Simulation summary

At the rVV10 level, TlSrFCl2 (P21/m, no. 11) shows a volume per atom of 27.8 Å^3/atom.
At the r²SCAN level, BaCu2Se2 (I4/mmm, no. 139) shows a volume per atom of 21.5 Å^3/atom. In the lab, it shows a volume of 21.52 Å³/atom (diffraction).
At the GGA-PBEsol level, Ti4NbCo (P4/mmm, no. 123) shows a volume per atom of 15.4 Å^3/atom.
According to r2SCAN-L, Sn2GeSi (Pmm2) has a volume per atom of 28.0 Å^3/atom.
According to MACE-MPA-0+D3(BJ) (machine-learned potential), CSbO3 (R-3m) has a volume per atom of 13.9 Å^3/atom.
According to rVV10, ordered In0.5Al0.5Cl3 (C2, no. 5) ((001) plane strained biaxially by +0.5%) has a volume per atom of 24.9 Å^3/atom.
According to GGA-PBEsol, La3AuGa2 (P4/mmm, no. 123) ((001) plane strained biaxially by -2.25%) has a volume per atom of 25.4 Å^3/atom.
At the PET-OMat-S (machine-learned potential) level, Mg4CdZnO6 (P-3m1, no. 164) ([0001] axis strained uniaxially by -1.6%) shows a volume per atom of 10.3 Å^3/atom.
According to r²SCAN, BaIrGe2 (R-3m, no. 166) has a volume per atom of 23.0 Å^3/atom.
According to HISS+SOC, Ba2AuBi (Fm-3m, no. 225) has a volume per atom of 36.4 Å^3/atom.
According to PET-OMat-S (machine-learned potential), Sc2AlN3 (Cmcm) has a volume per atom of 10.6 Å^3/atom.
At the HISS level, ZrVRu2 (P4/mmm, no. 123) shows a volume per atom of 15.6 Å^3/atom.
At the SevenNet-l3i5 (machine-learned potential) level, B2CSe (I-42d, no. 122) shows a volume per atom of 10.1 Å^3/atom.
At the r2SCAN+D3(BJ) level, Nb3MoS8 (R3m, no. 160) shows a volume per atom of 18.9 Å^3/atom.
According to r2SCAN+D3(BJ)+SOC, LuIr (P63/mmc) has a volume per atom of 21.3 Å^3/atom. Experiment gives LuIr (Pm-3m) a volume of 18.50 Å³/atom (diffraction).
At the MACE-MPA-0 (machine-learned potential) level, ordered Si0.5Ge0.125Sn0.375 (Pmm2, no. 25) ((010) plane strained biaxially by +1.6%) shows a volume per atom of 26.3 Å^3/atom.